First-principles data

| Crystal | Space group | Theory | Remark | Formation energy [eV atom⁻¹] | lab value |
|---|---|---|---|---|---|
| Cs2SbO3F | I4mm | PBEsol+D3 | - | -1.99 | - |
| La2SSe2 | Immm | r²SCAN | - | -2.32 | - |
| Ti2WAl3 | P-3m1 | HSE06 | doubtful: it includes the strain energy of another functional's geometry | -0.27 | - |
| Sc3AuIn2 | P4/mmm | r²SCAN | - | -0.65 | - |
| RbLiMgSe2 | I-4m2 | TM | - | -1.34 | - |
| Hg3BeSe2Te2 | R3m | PET-MAD-S 1.6 (machine-learned potential) | - | -0.23 | - |
| Al4AuCu | I422 | r²SCAN | - | -0.17 | - |
| BaCa5HfO8 | Immm | r²SCAN | - | -3.23 | - |
| MgZr3Pt2AgAl2 | Amm2 | HSE06 | - | -0.77 | - |
| Ni2In3 | P-3m1 | PET-OMat-S (machine-learned potential) | - | -0.17 | formation enthalpy = -0.215 eV per atom (at 298 K) |
| Cu2Ge | Fm-3m | r²SCAN-L | - | 0.16 | - |
| Ge3TeSe8 | R-3m | rVV10 | - | -0.04 | - |
| YScAgIn | F-43m | r²SCAN | - | -0.46 | - |
| YIr4In | F-43m | r²SCAN | - | -0.44 | - |
| TiV2Ir | P42/mmc | HSE06 | doubtful: it includes the strain energy of another functional's geometry | -0.62 | - |
| Nb4AlSiC2 | P-6m2 | PBEsol | - | -0.62 | - |